First-principles data

compound  space group  case  experiment  method  remark  result
Hf2TiRh  P4/mmm  -  -  DFT-r2SCAN  -  lowest Γ-point phonon frequency excluding acoustic modes (imaginary reported as negative) 83.94 cm^-1
Ti4N5  I4/m  -  -  DFT-r2SCAN  -  DOS near EF (about ±0.2 eV) 0.227 states/eV per atom
Cd2SnSe2Te  C2/m  -  -  DFT-r2SCAN  -  mean atomic volume 26.1 Å^3/atom
TiRh  Cmmm  -  TiRh (P4/mmm): volume 14.60 Å³/atom (diffraction)  DFT-r2SCAN  -  mean atomic volume 14.7 Å^3/atom
Al8P4As3Sb  P3m1  -2.25% [11-20] uniaxial strain  -  DFT-r2SCAN  -  average lateral strain 0.519 %
Sr4SnS5  R-3m  -  -  DFT-PBEsol  -  lowest Γ-point phonon frequency excluding acoustic modes (imaginary reported as negative) 38.96 cm^-1; mean clamped-ion dielectric constant 6.054; n∞ (orientational average) 2.461
Hf2SnSe6  P-3m1  -  -  HSE06+D3  -  mean atomic volume 25.9 Å^3/atom
In2B2P3Sb  R3m  -  -  DFT-HSE06  doubtful  calculated band gap Eg 0.36 eV